Calculated properties

Formula	Symmetry	System	Method	Remark	Result	experiment
KCoMnO4	Pmmn, no. 59	-	PBE+U	-	maximum atom-resolved spin moment 3.170 μ_B	-
CoGeO3	C2/c	spins ferromagnetic	PBEsol	-	maximum atom-resolved spin moment 2.549 μ_B	CoGeO3 (C2/c): ordered moment 4.39 μB (single crystal, for Co, 3 K, single-crystal neutron diffraction)
Hf2TiVO8	Cm, no. 8	+2.4% biaxial strain in the (001) plane	PBEsol	-	maximum atom-resolved spin moment 0.969 μ_B; avg. in-plane stress (+ = tension) 5.690 GPa	-
NaFeO2	C2/m	+2% biaxial strain in the (001) plane, other dimensions held	PBEsol+U	-	maximum atom-resolved spin moment 4.139 μ_B	unstrained NaFeO2 (β, Pna21): ordered moment 4.2 μB (for Fe, 290 K)
Sr2GeMnO6	P-3m1, no. 164	at 1.5 GPa	PBEsol	not the ground state	maximum atom-resolved spin moment 2.363 μ_B	-
Lu5Co19B2C4	P6/mmm, no. 191	-	PBE	-	maximum atom-resolved spin moment 1.570 μ_B	-
CdMn3O7	R-3, no. 148	-	r2SCAN	-	maximum atom-resolved spin moment 2.940 μ_B	-
NaSiVO5	C2/c	-	PBE+U	-	maximum atom-resolved spin moment 0.000 μ_B	-
Cs3NiF6	P-1, no. 2	-	PBE+U	-	maximum atom-resolved spin moment 2.330 μ_B	-
FeCoSi	P-3m1, no. 164	+2.4% biaxial strain in the (0001) plane	PBE	-	maximum atom-resolved spin moment 2.729 μ_B; avg. in-plane stress (+ = tension) 9.970 GPa	-
CoO	R3m	-1% biaxial strain in the (0001) plane	PBE+U	-	maximum atom-resolved spin moment 2.554 μ_B	unstrained CoO (NaCl type): ordered moment 3.8 μB (for Co, low temperature, type 2 structure, moment 11.5 deg from [001], neutron diffraction)
Tl2MnGeTe4	I-42m, no. 121	-1.2% biaxial strain in the (001) plane	RPBE	-	maximum atom-resolved spin moment 4.424 μ_B	-
sodium chromite (NaCrO2)	C2/m, no. 12	on the lattice of CuCrO2	HSE06	-	maximum atom-resolved spin moment 2.801 μ_B	-
TiVO3	R-3, no. 148	-	PBE	not the ground state	maximum atom-resolved spin moment 1.429 μ_B	-
Bi4MnO8	P63mc, no. 186	-	r2SCAN	-	maximum atom-resolved spin moment 4.270 μ_B	-
LaNdFeO4	I4mm, no. 107	-	PBEsol	-	maximum atom-resolved spin moment 2.753 μ_B	-